DFT results

At the rMS-RPBEl level, Ag$_{2}$SbSnTe$_{4}$ [P2/m] (remark: doubtful: it includes the strain energy of another functional's geometry) shows an energy of formation of -0.1 eV/atom.

At the GGA-PBEsol level, CaCrCoC2 [#119] (spins up-up-down) shows a volume of 12 Å³/atom.

At the r2SCAN meta-GGA level, Mg4Au3Sn [R-3m] shows an energy of formation of -0.5 eV/atom.

According to r2SCAN meta-GGA, AgCu$_{2}$In$_{2}$NiZr$_{2}$ [P$\bar{4}$m2] has a density of states within about 0.2 eV of the Fermi level of 0.246 states/eV per atom.

According to r2SCAN+D3(BJ), AlAs$_{2}$In$_{4}$N$_{3}$ [Cm] has a density of states within about 0.2 eV of the Fermi level of 0.064 states/eV per atom.

According to DFT-LDA, the Ti-Ir-Al compound TiIr$_{2}$Al [Fm$\bar{3}$m] has a density of states within about 0.2 eV of the Fermi level of 1.221 states/eV per atom and a mean Fermi velocity of 2.155 10⁵ m/s.

At the PBEsol+DMFT level, BaYTi2O6 [P4/mmm] shows a calculated band gap of 0.0 eV.

At the WC level, the Sc-Co-Ni-Zn compound Sc$_{2}$CoNiZn$_{2}$ [C2/m] shows a density of states within about 0.4 eV of the Fermi level of 0.780 states/eV per atom.

According to GGA-PBEsol, the Pt-Cu-Al compound PtCuAl$_{6}$ [P4/mmm] (at 12 GPa) has a density of states within about 0.2 eV of the Fermi level of 0.345 states/eV per atom.

According to HSE06 hybrid DFT, TaNb2Cr2N5 [Imm2] (remark: doubtful: it includes the strain energy of another functional's geometry) has an energy of formation of -0.9 eV/atom.

According to HISS, Sc5Ge3 [P63/mcm] (+0.8% uniaxial strain along [1-100]) has a volume of 20 Å³/atom.

At the SevenNet-l3i5 (machine-learned potential) level, mercury zinc telluride (HgZn$_{5}$Te$_{6}$) [P3m1] shows a shear modulus (Hill average) of 17.50 GPa, a Young's modulus (Hill average) of 46.14 GPa, an elastic constant C11 of 70.36 GPa, an elastic constant C12 of 29.84 GPa, an elastic constant C13 of 25.22 GPa and an elastic constant C33 of 79.62 GPa.

At the GGA-PBEsol level, hexagonal perovskite BaNiO3 (+1% biaxial strain in the (0001) plane) shows a mean electron mass of 1.35 m_e.

According to HSE06+D3, C$_{22}$H$_{14}$ [P$\bar{1}$] (at 2 GPa) has a volume of 8 Å³/atom. As measured, C22H14 (P-1) at ambient pressure has a volume of 9.61 Å³/atom (103 K, diffraction).

At the HSE06+D3(BJ) level, C$_{2}$H$_{6}$I$_{5}$SeTa [Cmc2$_{1}$] shows a calculated band gap of 2.0 eV.

According to rMS-RPBEl, the Y-Pd-Al compound Y$_{3}$Pd$_{2}$Al$_{7}$ [R$\bar{3}$m] (-1% uniaxial strain along [0001]) has a density of states within about 0.4 eV of the Fermi level of 0.475 states/eV per atom, an energy relative to the unstrained cell of 1.122 meV/atom and a uniaxial stress, positive in tension of -1.682 GPa.